Be2CuInTe4 [I-42m] by HSE06 hybrid DFT => E_f -0.43 eV atom⁻¹
ordered Sn3.5Si0.5Pb3 [R3m] by LAK (remark: doubtful: it includes the strain energy of another functional's geometry) => E_f 0.16 eV atom⁻¹
C17H10FN3O2 [P-1], pressurized to 3 GPa by HSE06+D3(BJ) (remark: doubtful: the cell isn't fully relaxed) => average volume per atom 8.5 Å^3/atom; vs lab value: C17H10FN3O2 (P-1) at ambient pressure: volume = 10.26 Å³/atom (293 K, diffraction)
Gd2Rh3Al [R-3m] by DFT (PBEsol) => E_f -0.89 eV atom⁻¹
Ag2CuAu9 [C2/m] by MS-B86bl (remark: doubtful: it includes the strain energy of another functional's geometry) => E_f -0.04 eV atom⁻¹
Y2TiHf3Ir6 [Immm] by MACE-MPA-0 (machine-learned potential) => E_f -0.82 eV atom⁻¹
C6H10Cl4N4Sn [P-1] by HISS => calculated band gap 2.75 eV
B2 VRu by BLYP => calculated band gap 0.00 eV; vs lab value: band gap = 0 eV (CsCl type, a metal, no gap)
HfWS3Se [R3m], on the lattice of TiWS3Se by HSE06+D3(BJ) => calculated band gap 0.00 eV
Pb2SnO4 (lead-tin yellow type I) [I4/mmm], pressurized to 3 GPa by HSE06 hybrid DFT (remark: doubtful: two programs disagree under PBEsol) => strong-absorption edge at α = 10 × 10⁴ cm⁻¹ 3.414 eV
Ti3Ru2Fe [P4/mmm] by MACE-MPA-0 (machine-learned potential) => average volume per atom 14.1 Å^3/atom
MgCd5S3Te3 [P3m1], in the unit cell of MgZn5S3Te3 by r2SCAN meta-GGA => mean nearest-neighbour (NN) spacing 2.449 Å, average distance from the Cd site to its 4 nearest neighbors 2.532 Å
Nb6C5P [P-31m] by DFT (PBEsol) => average DOS within approximately ±0.4 eV of the Fermi level 0.471 states/eV per atom
TiMn2P2 [I4/mmm] by RPA@r²SCAN (remark: doubtful: it includes the strain energy of another functional's geometry) => E_f -0.62 eV atom⁻¹
CdAu4As2 [R-3m] by DFT-LDA => E_f 0.14 eV atom⁻¹
D019 Ti3In [P63/mmc], +1% uniaxial strain along [1-100], other dimensions held by r²SCAN-L => calculated band gap 0.00 eV